First-principles data

Task: estimate the DFT-LDA result for VSn (space group I4/mmm).
Answer: electronic density of states near the Fermi level (within about 0.2 eV) 0.843 states/eV per atom and Fermi velocity averaged over the Fermi surface 2.875 10⁵ m/s

Task: estimate the DFT (PBEsol) result for NdZnAl (space group P-62m).
Answer: heat of formation -0.37 eV atom⁻¹

Q: What does rev-vdW-DF2 give for TaW3S7Te (space group P3m1) ([11-20] axis strained uniaxially by +1.5%)?
A: The volume is 19.3 Å³/atom.

Task: estimate the MS-B86bl result for Ti3Rh2Cu2Al (space group Pmm2).
Answer: theoretical band gap 0.00 eV

Task: estimate the r2SCAN meta-GGA result for RbHg2GaTe4 (space group I222).
Answer: hole effective mass (harmonic mean over directions) 1.027 m_e, G_VRH 8.11 GPa, E_VRH 20.53 GPa, isotropic Poisson ratio (VRH) 0.266 and longitudinal sound speed in the polycrystalline material 2.090 km/s

Q: What does r2SCAN meta-GGA give for Nb2MnFeIr2Al2 (space group P-4m2)?
A: The longitudinal sound speed in the polycrystalline material is 5.886 km/s, the transverse wave speed cT in a polycrystalline solid is 3.178 km/s and the ΘD (elastic) is 436.2 K.

Q: What does r2SCAN meta-GGA give for TiIrSi (space group Pnma) (P = 10 GPa)?
A: The volume is 13.9 Å³/atom.

Q: What does PBEsol+D3(BJ) give for CTe2 (carbon ditelluride) (space group Pbcn) (remark: doubtful)?
A: The me* is 0.83 m_e.

Q: What does PET-OMat-S (machine-learned potential) give for Cs2CdPH (space group P2_1/m)?
A: The volume is 34.4 Å³/atom.

Task: estimate the r2SCAN+D3(BJ) result for CH6N3O4Re (space group P-1) (at 4 GPa).
Answer: a 4.571 Å, b lattice parameter 7.368 Å, lattice parameter c 8.254 Å, crystal density 3.949 g/cc, mean nearest-neighbor separation 1.273 Å and smallest first-neighbour distance of oxygen 1.734 Å
As measured, CH6N3O4Re (P-1) has a = 4.966, b = 7.719, c = 8.442 Å (single crystal, 100 K, single-crystal diffraction, on the paper's own axes).

Task: estimate the vdW-DF-cx result for HNiS2 (space group Pmn2_1).
Answer: electronic density of states near the Fermi level (within about 0.2 eV) 0.259 states/eV per atom

Task: estimate the WC result for Cs2AgCl (space group Cmcm) (remark: doubtful: it includes the strain energy of another functional's geometry).
Answer: heat of formation -0.95 eV atom⁻¹

Q: What does r2SCAN+D3(BJ) give for KOsOBr4 (space group C2/m) ([001] axis strained uniaxially by -1.6%)?
A: The theoretical band gap is 0.00 eV.

Q: What does DFT-LDA give for TaCoTe2 (space group P2_1/c) (P = 6 GPa)?
A: The electronic density of states near the Fermi level (within about 0.4 eV) is 0.732 states/eV per atom.

Task: estimate the r2SCAN meta-GGA result for Cu4Ru2NiAl9 (space group P4mm).
Answer: crystal density 5.951 g/cc, mean nearest-neighbor separation 2.524 Å, a 4.206 Å, lattice parameter c 11.96 Å and mean Cu-site bond distance (CN = 12) 2.709 Å

Q: What does HSE06 hybrid DFT give for TiMo3W2PtCu (space group Pm)?
A: The volume is 15.1 Å³/atom.

Task: estimate the DFT (PBEsol) result for In2Ga2B4AsP7 (space group P1) (P1 ordered phase, 26% dissimilar pairs) (remark: doubtful: a label or description may not fit the structure that was computed).
Answer: total energy with respect to the P1 configuration with 32% unlike-atom pairs 9.554 meV atom⁻¹

Task: estimate the DFT (PBEsol) result for SrPdMnGe2 (space group I-4m2).
Answer: a 4.256 Å, lattice parameter c 10.52 Å, crystal density 6.870 g/cc and mean nearest-neighbor separation 2.651 Å

Q: What does r2SCAN meta-GGA give for Rh5Pt (space group Cmmm)?
A: The bulk modulus K is 281 GPa.

Q: What does DFT (PBEsol) give for BaNiTe2O8 (space group R-3) (uud state)?
A: The largest local magnetic moment (spin contribution) is 1.486 μB and the relative energy E_rel (ferromagnetic start = 0) is -1.519 meV per Ni atom.

Task: estimate the PET-OMAD-S+D3(BJ) (machine-learned potential) result for Cs2NaLaBr2Cl4 (space group P4/mmm) (P4/mmm order with 33% unlike pairs).
Answer: volume 34.8 Å³/atom

Task: estimate the HSE06 hybrid DFT result for CdZn2HgS4 (space group I-4).
Answer: theoretical smallest valence-to-conduction band gap at the same k-point 2.077 eV and hole effective mass (harmonic mean over directions) 0.349 m_e

Task: estimate the DFT (PBEsol) result for Ni2Ag2In5Bi (space group P3m1) ((0001) in-plane biaxial strain of +1.5%).
Answer: strain energy Es 3.053 meV atom⁻¹ and average in-plane stress (tensile positive) 1.555 GPa

Q: What does PET-OMat-S (machine-learned potential) give for CrMnNi6 (space group P4/mmm)?
A: The heat of formation is -0.07 eV atom⁻¹.